DFT results

PbSnTe2 in R-3m; r²SCAN; volume per atom: 33.6 Å3/atom
Cs2Bi2ZnS5 in Pnma; r²SCAN+rVV10; volume per atom: 29.4 Å3/atom
DyAl₂Ge₂ in P-3m1, #164; r²SCAN; volume per atom: 20.6 Å3/atom
maslovite (BiPtTe); r²SCAN+rVV10; volume per atom: 24.9 Å3/atom
VSiO₃ in R-3, #148; r²SCAN+U; volume per atom: 9.2 Å3/atom
Mg₃Se₂S in P-3m1, #164; HSEsol; volume per atom: 19.1 Å3/atom
Mg₃Te₂Se in Cmc2₁, #36; r²SCAN+rVV10; volume per atom: 30.8 Å3/atom
AgScS₂ in R3m, #160; r²SCAN; volume per atom: 20.9 Å3/atom
β-Cu2V2O7 in C2/c; r²SCAN; volume per atom: 13.3 Å3/atom [lab value: volume = 13.30 Å³/atom (diffraction)]
PmZn₃ in P6₃/mmc, #194; r²SCAN; volume per atom: 19.5 Å3/atom
ScHf₂Sb in P4₂/mmc, #131; r²SCAN; volume per atom: 21.7 Å3/atom
Ca₃GeO₅ in P6₃mc, #186; r²SCAN; volume per atom: 14.3 Å3/atom
Cu₂MgSiSe₂S₂ in Pmn2₁, #31; r²SCAN+rVV10; volume per atom: 20.0 Å3/atom
Ca3Nb2O8 in R-3m; r²SCANh; volume per atom: 14.3 Å3/atom
Ca₅Sn₂As₆ in Pbam, #55; r²SCAN+rVV10; volume per atom: 25.4 Å3/atom
RbSm(CO3)2 in C2/c; r²SCAN+rVV10; volume per atom: 13.8 Å3/atom
orthorhombic tungsten monoboride; r²SCAN; volume per atom: 10.3 Å3/atom [lab value: WB (I41/amd): volume = 10.27 Å³/atom (diffraction)]
Ti₄Al in Imma, #74; r²SCAN; volume per atom: 16.9 Å3/atom
K₃Ag₉Sb₄S₁₂ in I-4, #82; r²SCAN; volume per atom: 24.7 Å3/atom
CdBe₄Te₅ in I-4, #82; r²SCAN+rVV10; volume per atom: 24.4 Å3/atom
CaTiN₂ in R-3m, #166; r²SCAN; volume per atom: 11.5 Å3/atom [lab value: CaTiN2 (Pmmn): volume = 13.41 Å³/atom (293 K, diffraction)]
NbMnGe in P-62m; r²SCAN; volume per atom: 15.4 Å3/atom [lab value: volume = 14.94 Å³/atom (diffraction)]
ZnPo in F-43m; r²SCAN+rVV10; volume per atom: 31.1 Å3/atom [lab value: volume = 31.39 Å³/atom (diffraction)]
columbite-type nickel(II) niobate; r²SCAN+U; volume per atom: 11.2 Å3/atom [lab value: volume = 11.16 Å³/atom (diffraction)]
LaMnSbO₆ in P312, #149; r²SCAN; volume per atom: 13.2 Å3/atom
CdIn2Se4 in I-42m; r²SCAN+rVV10; volume per atom: 28.4 Å3/atom
PrRuAl₄ in Pmma, #51; r²SCAN; volume per atom: 18.9 Å3/atom
Sr₃LaNb₃O₁₂ in R3, #146; r²SCAN+rVV10; volume per atom: 13.2 Å3/atom
Ba9In4 in I4/m; r²SCAN; volume per atom: 46.0 Å3/atom
RhGeTe in Pbca, #61; r²SCAN+rVV10; volume per atom: 19.6 Å3/atom
Li₂Ni₇Ga₃ in Fmmm, #69; r²SCAN; volume per atom: 11.1 Å3/atom
Pr₂Ga₂Ge in Immm, #71; r²SCAN; volume per atom: 23.9 Å3/atom